Within PBEsol, a cadmium atom occupying a manganese lattice site (Cd(Mn)) in orthorhombic Li3MnO2F2 (space group Cmmm, No. 65) (1 out of 4) is found to have a unit cell dimension a of 5.776 Å, a lattice parameter b of 8.621 Å, a c-axis length of 2.872 Å, an average of the 4 shortest interatomic distances from the doping site of 2.138 Å and an atomic volume change ΔΩ/Ω0 of 3.410 %.
FeAl2O4 spinel was studied in PBEsol, where its unit cell dimension a equals 8.124 Å. Experimentally, it has a = 8.156 Å (spinel).
Within PBEsol, H-phase Ti2AlC is found to have a unit cell dimension a of 3.038 Å, a c-axis length of 13.64 Å, a ρ_calc of 4.104 g/cc, a mean nearest-neighbour distance of 2.285 Å and a shortest interatomic distance of 2.090 Å. In the lab, Ti2AlC (P63/mmc) shows a = 3.04, c = 13.6 Å (MAX phase) and a density of 4.11 g/cm³ (theoretical density from lattice parameters).
A lead atom occupying a lithium lattice site (Pb(Li)) in orthorhombic LiHS (space group Ama2, No. 40) (1 out of 16) was studied in PBEsol, where its unit cell dimension a equals 6.280 Å, its lattice parameter b equals 5.741 Å, its c-axis length equals 5.234 Å, its average of the 4 shortest interatomic distances from the doping site equals 2.892 Å and its atomic volume change ΔΩ/Ω0 equals 3.369 %.
rhombohedral In2Al3P2As3 (space group R3m, No. 160) was studied in LDA, where its unit cell dimension a equals 4.036 Å, its c-axis length equals 49.52 Å, its ρ_calc equals 4.260 g/cc, its mean nearest-neighbour distance equals 2.439 Å and its shortest interatomic distance equals 2.358 Å.
tetragonal BaCu2As2 (space group I4/mmm, No. 139) was studied in r2SCAN, where its unit cell dimension a equals 4.206 Å and its c-axis length equals 11.75 Å. Experiment gives it a = 4.446, c = 10.07 Å.
hexagonal MoSSe (space group P6_3mc, No. 186) was studied in PBE+D3(BJ), where its unit cell dimension a equals 3.210 Å and its c-axis length equals 12.36 Å.
Within PBE, orthorhombic TaNb3AsP3 (space group Pmm2, No. 25) is found to have a unit cell dimension a of 3.368 Å, a lattice parameter b of 3.379 Å and a c-axis length of 11.53 Å.
Ga2NAs (space group P3m1) was studied in PBEsol, where its unit cell dimension a equals 3.571 Å, its c-axis length equals 6.025 Å, its ρ_calc equals 5.701 g/cc, its mean nearest-neighbour distance equals 2.090 Å and its shortest interatomic distance equals 1.948 Å.
monoclinic Sn2SSe3 (space group P2/m, No. 10) was studied in r²SCAN+D3(BJ), where its unit cell dimension a equals 6.549 Å, its lattice parameter b equals 3.786 Å, its c-axis length equals 12.34 Å and its interaxial angle β in the conventional cell equals 90.04 degrees.
An arsenic atom occupying a selenium lattice site (As(Se)) (site 1 of 4) in hexagonal W3MoSe8 (space group P-6m2, No. 187) (1 out of 24) was studied in PBE+D3(BJ), where its unit cell dimension a equals 3.281 Å, its c-axis length equals 25.30 Å, its average of the 3 shortest interatomic distances from the doping site equals 2.531 Å and its atomic volume change ΔΩ/Ω0 equals -0.639 %.
A nitrogen atom occupying an oxygen lattice site (N(O)) (site 2 of 2) in tetragonal SrTiO3 (space group P4/mmm, No. 123) ((001)-oriented, in-plane biaxial strain of +1%, 1 of 18 sites doped) was studied in PBEsol, where its unit cell dimension a equals 3.935 Å, its c-axis length equals 3.896 Å, its average of the 2 shortest interatomic distances from the doping site equals 1.945 Å and its atomic volume change ΔΩ/Ω0 equals 0.583 %.
Within r2SCAN, rocksalt ZnO is found to have a unit cell dimension a of 4.278 Å. In experiments on it, a = 4.27 Å (rock salt, 298 K, high-pressure phase, extrapolated to zero pressure, high-pressure X-ray diffraction).
cubic antiperovskite Rb3OBr was studied in PBE, where its unit cell dimension a equals 5.578 Å, its ρ_calc equals 3.370 g/cc, its mean nearest-neighbour distance equals 3.020 Å and its average nearest-neighbor distance around Rb (CN = 2) equals 2.789 Å.
Within PBE, a 2D form of GeCr2SiSe6 is found to have a unit cell dimension a of 6.320 Å and a vertical distance between the top and bottom atoms of 3.252 Å.
Within PBE, a titanium atom occupying a calcium lattice site (Ti(Ca)) (8-fold site) in monoclinic Ca2SrMgSi2 (space group P2_1/c, No. 14) (1 out of 8) is found to have a unit cell dimension a of 9.940 Å, a lattice parameter b of 8.959 Å, a c-axis length of 7.215 Å, an average of the 8 shortest interatomic distances from the doping site of 3.004 Å and an atomic volume change ΔΩ/Ω0 of -2.932 %.